DFT results

Within HSE06 hybrid DFT, Ba2SSe (R-3m, rhombohedral) (uniaxial strain ε = -1.6% along [0001]) is found to have a lattice constant a of 4.629 Å, a lattice constant c of 22.23 Å, a density of 4.658 g/cm³, a mean distance to the nearest neighbour of 3.235 Å, a shortest distance from Ba to its first shell of neighbours of 3.217 Å and a longest distance from Ba to its first shell of neighbours of 3.287 Å.

Within r2SCAN meta-GGA, In2PdZr (P4/mmm, tetragonal) is found to have a lattice constant a of 3.219 Å, a lattice constant c of 7.584 Å, a density of 9.027 g/cm³ and a mean distance to the nearest neighbour of 2.894 Å.

FePdOTe (P4/nmm, tetragonal) (under 3 GPa) was studied in DFT (PBEsol), where its lattice constant a equals 3.846 Å, its lattice constant c equals 8.165 Å, its density equals 8.412 g/cm³, its mean distance to the nearest neighbour equals 2.307 Å, its shortest distance from Pd to its first shell of neighbours equals 2.674 Å and its longest distance from Pd to its first shell of neighbours equals 2.719 Å.

Sr5Se4Te (I4/m, tetragonal) was studied in r2SCAN meta-GGA, where its lattice constant a equals 10.06 Å, its lattice constant c equals 6.378 Å, its density equals 4.540 g/cm³, its mean distance to the nearest neighbour equals 3.114 Å and its mean distance from Se to its 6 nearest neighbours equals 3.167 Å.

Within r2SCAN meta-GGA, GaRhSr (P4/nmm, tetragonal) (ε_biax = -1.5% in the (001) plane) is found to have a lattice constant a of 4.332 Å, a lattice constant c of 7.562 Å, a density of 6.090 g/cm³, a mean distance to the nearest neighbour of 2.718 Å, a shortest distance from Ga to its first shell of neighbours of 2.492 Å and a longest distance from Ga to its first shell of neighbours of 2.492 Å.

Within r2SCAN meta-GGA, CrB-type NiB (uniaxial strain ε = -1.5% along [010]) is found to have a lattice constant a of 2.941 Å, a lattice constant b of 7.198 Å, a lattice constant c of 2.970 Å, a density of 7.344 g/cm³, a mean distance to the nearest neighbour of 1.916 Å and a shortest distance from B to its first shell of neighbours of 1.778 Å. In experiments on NiB (Cmcm), a = 2.925, b = 7.396, c = 2.966 Å (diffraction, on the paper's own axes). In experiments on unstrained NiB (CrB type, Cmcm), the density is 7.13 g/cm³.

TaAu5 (Amm2) was studied in DFT (PBEsol), where its lattice constant a equals 4.829 Å, its lattice constant b equals 8.543 Å, its lattice constant c equals 4.921 Å, its density equals 19.07 g/cm³, its mean distance to the nearest neighbour equals 2.789 Å and its mean distance from Ta to its 12 nearest neighbours equals 2.865 Å.

Within r2SCAN meta-GGA, BiLiOSe (P4/nmm, tetragonal) is found to have a lattice constant a of 3.974 Å, a lattice constant c of 9.003 Å, a density of 7.263 g/cm³, a mean distance to the nearest neighbour of 2.435 Å, a shortest distance from O to its first shell of neighbours of 2.335 Å and a longest distance from O to its first shell of neighbours of 2.335 Å.

CsRb3K2As2 (P3m1) (+2% uniaxial strain along [0001]) was studied in r2SCAN meta-GGA, where its lattice constant a equals 5.880 Å, its lattice constant c equals 11.27 Å, its density equals 3.037 g/cm³, its mean distance to the nearest neighbour equals 3.550 Å, its shortest distance from As to its first shell of neighbours equals 3.395 Å and its longest distance from As to its first shell of neighbours equals 3.895 Å.

Within r2SCAN meta-GGA, orthorhombic NiGe is found to have a lattice constant a of 5.283 Å, a lattice constant b of 3.465 Å, a lattice constant c of 5.810 Å, a density of 8.201 g/cm³, a mean distance to the nearest neighbour of 2.324 Å and a shortest distance from Ni to its first shell of neighbours of 2.324 Å. As measured, it has a = 5.381, b = 3.428, c = 5.811 Å (on the paper's own axes).

Within r2SCAN meta-GGA, InNaCs2H6 (Fm-3m, cubic) is found to have a lattice constant a of 8.854 Å, a density of 3.920 g/cm³, a mean distance to the nearest neighbour of 2.256 Å, a shortest distance from In to its first shell of neighbours of 1.975 Å and a longest distance from In to its first shell of neighbours of 1.975 Å.

W8NbMo (P-1) (-4.5% biaxial strain in the (001) plane) was studied in r2SCAN meta-GGA, where its lattice constant a equals 5.035 Å, its lattice constant b equals 5.036 Å, its lattice constant c equals 6.518 Å, its density equals 18.05 g/cm³, its mean distance to the nearest neighbour equals 2.632 Å and its shortest distance from Nb to its first shell of neighbours equals 2.642 Å.

Al4InPAs4 (R3m, rhombohedral) (uniaxial strain ε = +1.5% along [0001]) was studied in r2SCAN meta-GGA, where its lattice constant a equals 4.031 Å, its lattice constant c equals 50.39 Å, its density equals 3.888 g/cm³, its mean distance to the nearest neighbour equals 2.461 Å, its shortest distance from P to its first shell of neighbours equals 2.396 Å and its longest distance from P to its first shell of neighbours equals 2.444 Å.

Within r2SCAN meta-GGA, Al4AsS3 (I4/mmm, tetragonal) is found to have a lattice constant a of 5.177 Å, a lattice constant c of 10.34 Å, a density of 3.345 g/cm³ and a mean distance to the nearest neighbour of 2.584 Å.

Ti6O (P-31m, trigonal) was studied in DFT (PBEsol), where its lattice constant a equals 5.052 Å, its lattice constant c equals 4.691 Å, its density equals 4.857 g/cm³ and its mean distance to the nearest neighbour equals 2.070 Å. Experiment gives it a = 5.13, c = 4.74 Å (diffraction).

Within r2SCAN meta-GGA, AlLaCaSi (Amm2, orthorhombic) is found to have a lattice constant a of 4.120 Å, a lattice constant b of 4.600 Å, a lattice constant c of 11.35 Å, a density of 3.613 g/cm³, a mean distance to the nearest neighbour of 2.882 Å and a mean distance from Al to its 2 nearest neighbours of 2.571 Å.

Sr2As2O2Te3 (C2/m, monoclinic) was studied in r2SCAN meta-GGA, where its lattice constant a equals 13.94 Å, its lattice constant b equals 4.118 Å, its lattice constant c equals 9.621 Å, its density equals 5.305 g/cm³, its mean distance to the nearest neighbour equals 2.322 Å and its β of the conventional cell equals 123.0 °.

SnS (P3m1, trigonal) (ε_biax = +1.5% in the (0001) plane) was studied in r2SCAN+rVV10, where its lattice constant a equals 3.809 Å, its density equals 4.475 g/cm³, its mean distance to the nearest neighbour equals 2.633 Å, its shortest distance from Sn to its first shell of neighbours equals 2.633 Å, its longest distance from Sn to its first shell of neighbours equals 2.633 Å and its strain normal to the (0001) plane equals -1.809 %. Measurements on unstrained SnS (Pnma) find a density of 5.08 g/cm³ (288 to 298 K).

AgNCO (R-3) (at 4 GPa) was studied in r2SCAN meta-GGA, where its lattice constant a equals 14.69 Å, its lattice constant c equals 5.629 Å, its density equals 4.260 g/cm³ and its mean distance to the nearest neighbour equals 1.427 Å. In the lab, AgNCO (trigonal, R-3) at ambient pressure shows a = 15.427, c = 5.726 Å (single crystal, X-ray diffraction) and a density of 3.796 g/cm³ (single crystal, X-ray density, X-ray diffraction).

Pt4S2Se5Te (P3m1) (+1.5% biaxial strain in the (0001) plane) was studied in r2SCAN+D3(BJ), where its lattice constant a equals 3.779 Å, its lattice constant c equals 20.16 Å, its density equals 9.107 g/cm³, its mean distance to the nearest neighbour equals 2.512 Å, its shortest distance from S to its first shell of neighbours equals 2.458 Å and its longest distance from S to its first shell of neighbours equals 2.461 Å.

Within r2SCAN meta-GGA, Ga3InZn2O8 (R-3m, rhombohedral) is found to have a lattice constant a of 5.946 Å, a lattice constant c of 14.96 Å, a density of 6.339 g/cm³ and a mean distance to the nearest neighbour of 2.000 Å.

Within r2SCAN meta-GGA, Ru2Ge3 (P-4c2, tetragonal) (ε_biax = +1.5% in the (001) plane) is found to have a lattice constant a of 5.823 Å, a lattice constant c of 9.157 Å, a density of 8.986 g/cm³, a mean distance to the nearest neighbour of 2.426 Å, a shortest distance from Ru to its first shell of neighbours of 2.401 Å and a longest distance from Ru to its first shell of neighbours of 2.701 Å. Measurements on unstrained Ru2Ge3 (orthorhombic Ru2Ge3 type, Pbcn) find a density of 9.23 g/cm³ (X-ray density). Measurements on unstrained Ru2Ge3 (tetragonal Ru2Si3 type, P-4c2) find a = 5.709 Å (x-ray diffraction).

Within r2SCAN meta-GGA, CuCo3NbTa (R3m, rhombohedral) (ε_biax = +3% in the (0001) plane) is found to have a lattice constant a of 4.933 Å, a lattice constant c of 11.20 Å, a density of 10.86 g/cm³, a mean distance to the nearest neighbour of 2.463 Å, a shortest distance from Nb to its first shell of neighbours of 2.667 Å and a longest distance from Nb to its first shell of neighbours of 2.972 Å.

Within HSE06 hybrid DFT, GaInS2Se (Cm, monoclinic) is found to have a lattice constant a of 13.18 Å, a lattice constant b of 3.833 Å, a lattice constant c of 5.600 Å, a density of 4.250 g/cm³, a mean distance to the nearest neighbour of 2.366 Å and a β of the conventional cell of 115.2 °.

Hf5Pt3 (P-4m2) was studied in r2SCAN meta-GGA, where its lattice constant a equals 5.306 Å, its lattice constant c equals 5.278 Å, its density equals 16.51 g/cm³, its mean distance to the nearest neighbour equals 2.699 Å, its shortest distance from Hf to its first shell of neighbours equals 2.639 Å and its longest distance from Hf to its first shell of neighbours equals 3.344 Å.

Ga4P3As (Amm2, orthorhombic) was studied in r2SCAN meta-GGA, where its lattice constant a equals 3.894 Å, its lattice constant b equals 7.785 Å, its lattice constant c equals 11.00 Å, its density equals 4.448 g/cm³ and its mean distance to the nearest neighbour equals 2.370 Å.

MoW4Ta2 (R-3m, rhombohedral) (uniaxial strain ε = +0.8% along [0001]) was studied in r2SCAN meta-GGA, where its lattice constant a equals 4.495 Å, its lattice constant c equals 19.69 Å, its density equals 17.25 g/cm³, its mean distance to the nearest neighbour equals 2.732 Å, its shortest distance from Mo to its first shell of neighbours equals 2.755 Å and its longest distance from Mo to its first shell of neighbours equals 2.781 Å.

Zn2Ag2Sr (I4/mmm, tetragonal) was studied in r2SCAN meta-GGA, where its lattice constant a equals 4.596 Å, its lattice constant c equals 10.23 Å, its density equals 6.673 g/cm³ and its mean distance to the nearest neighbour equals 2.751 Å.

Within r2SCAN meta-GGA, Au4MnHf (P4/mmm, tetragonal) is found to have a lattice constant a of 3.489 Å, a lattice constant c of 8.719 Å, a density of 15.98 g/cm³, a mean distance to the nearest neighbour of 2.839 Å, a shortest distance from Hf to its first shell of neighbours of 2.871 Å and a longest distance from Hf to its first shell of neighbours of 2.963 Å.

2H-SiC (P6_3mc, hexagonal) (ε_biax = +1.6% in the (11-20) plane) was studied in r2SCAN meta-GGA, where its lattice constant a equals 3.109 Å, its lattice constant c equals 5.129 Å, its density equals 3.133 g/cm³, its mean distance to the nearest neighbour equals 1.893 Å, its shortest distance from Si to its first shell of neighbours equals 1.893 Å and its longest distance from Si to its first shell of neighbours equals 1.924 Å. Experiment gives unstrained SiC (2H wurtzite, P63mc) a density of 3.2 g/cm³ (single crystal, X-ray density, X-ray diffraction). Experiment gives unstrained SiC (2H, P63mc) a = 3.076, c = 5.048 Å.

Within r2SCAN meta-GGA, ZnAu2Pt (Cmm2, orthorhombic) is found to have a lattice constant a of 4.066 Å, a lattice constant b of 4.069 Å, a lattice constant c of 7.695 Å, a density of 17.07 g/cm³, a mean distance to the nearest neighbour of 2.711 Å and a mean distance from Zn to its 12 nearest neighbours of 2.747 Å.

Within r2SCAN meta-GGA, CuAu (I4_1/amd, tetragonal) is found to have a lattice constant a of 3.799 Å, a lattice constant c of 8.115 Å, a density of 14.77 g/cm³ and a mean distance to the nearest neighbour of 2.686 Å. Experiment gives CuAu (tetra-auricupride, P4/mmm) a density of 15.03 g/cm³.